PBEsol run on ZrAgIn in P63/mmc (remark: without LO-TO splitting) finished: highest-frequency Γ mode without LO–TO splitting = 206 cm⁻¹
PBEsol run on VTa3CN3 in P3m1 finished: volume per atom = 10.3 Å³ per atom
optB88-vdW run on In2ZrF6 in P-3m1, (0001) biaxial strain, ε_∥ = -3.6%, ε_⊥ = 0 (remark: without LO-TO splitting) finished: highest-frequency Γ mode without LO–TO splitting = 567 cm⁻¹
PBEsol+D3(BJ) run on Cu2GaBTe4 in I-4 finished: calculated energy band gap = 0.74 eV
r2SCAN+rVV10+SOC run on RbLaIn2Cl6 in R3, biaxially strained by -0.8% in the (10-10) plane finished: E_strained − E_unstrained = 0.086 meV atom⁻¹, ⟨σ_∥⟩ (tension positive) = -0.049 GPa
PBEsol run on MgCd2ZnSTe3 in Amm2 finished: polycrystalline shear modulus in the Voigt-Reuss-Hill approximation = 15.28 GPa, modulus of elasticity (Hill average) = 41.07 GPa, ν_H = 0.344, polycrystalline longitudinal sound velocity = 3.552 km s⁻¹, polycrystalline shear wave velocity = 1.733 km s⁻¹
PBEsol run on MgZrNi4 in F-43m (remark: without LO-TO splitting) finished: highest-frequency Γ mode without LO–TO splitting = 360 cm⁻¹
N12 run on MnRu2Sb in R-3m finished: volume per atom = 14.5 Å³ per atom
HSE06 run on Al4CO4 in Cmc21, +0.75% [001] uniaxial strain finished: lattice parameter a = 5.724 Å, lattice constant b = 8.529 Å, lattice parameter c = 9.165 Å, mass per unit volume = 2.731 g/cc, ⟨d_NN⟩ = 1.800 Å, shortest C–X distance (X in the first shell) = 1.902 Å [experimental value: Al4CO4 (Cmc21): a = 5.76, b = 8.537, c = 9.121 Å (diffraction, on the paper's own axes)]
HSE06 run on KSnH in P21/m finished: calculated energy band gap = 0.89 eV
DD-PBE0 run on Ca2MgPAs in Cmc21, biaxially strained by +0.8% in the (010) plane finished: calculated direct gap E_g,dir = 2.275 eV
r2SCAN run on fcc Ag, +2% [110] uniaxial strain finished: e-ph coupling constant = 0.146, conduction-electron mean free path at 300 K = 48.12 nm [experimental value: unstrained Ag (Fm-3m): electron–phonon coupling constant = 0.1 (point-contact (transport-like) lambda, free-electron model, point-contact spectroscopy)]
WC run on Sc2O2Se in P-3m1 finished: average electron effective mass = 0.72 m0
rVV10 run on Sn3S4Se2 in C2/m finished: polycrystalline shear modulus in the Voigt-Reuss-Hill approximation = 18.78 GPa, modulus of elasticity (Hill average) = 47.78 GPa, ν_H = 0.272
PBEsol run on Pd2In3 in P-3m1, -1% [11-20] uniaxial strain finished: volume per atom = 19.6 Å³ per atom
vdW-DF2 run on Cs3RbCu2AsP in Pm finished: average electron effective mass = 0.25 m0
PET-OMat-S (machine-learned potential) run on ScIn2N3 in Imm2 finished: volume per atom = 15.6 Å³ per atom
AM05 run on Ti2ZnN in P63/mmc, biaxially strained by -1% in the (0001) plane finished: DOS within ~0.2 eV of E_F = 0.581 states/eV per atom, E_strained − E_unstrained = 2.628 meV atom⁻¹, ⟨σ_∥⟩ (tension positive) = -3.038 GPa
PBEsol+SOC run on ZnMnP in P4/nmm finished: net magnetic moment μ = 0.62 μ_B/atom
SevenNet-l3i5 (machine-learned potential) run on Sn7Ge6Pb3 in Pm finished: B_0 = 42 GPa
r2SCAN run on NaTlI2 in R3m finished: ε_s = 12.7
PBEsol run on Ba3S2Te in P-3m1, in the Pb3S2Te lattice (remark: without LO-TO splitting) finished: highest-frequency Γ mode without LO–TO splitting = 266 cm⁻¹
MACE-MPA-0 (machine-learned potential) run on Ag2HgGeS2Te2 in C2 finished: polycrystalline shear modulus in the Voigt-Reuss-Hill approximation = 10.98 GPa, modulus of elasticity (Hill average) = 29.96 GPa, ν_H = 0.365, polycrystalline longitudinal sound velocity = 2.949 km s⁻¹, polycrystalline shear wave velocity = 1.361 km s⁻¹, Debye temperature Θ_D from the average sound velocity = 149.8 K
PBEsol run on Ru2Co3 in C2/m finished: volume per atom = 11.8 Å³ per atom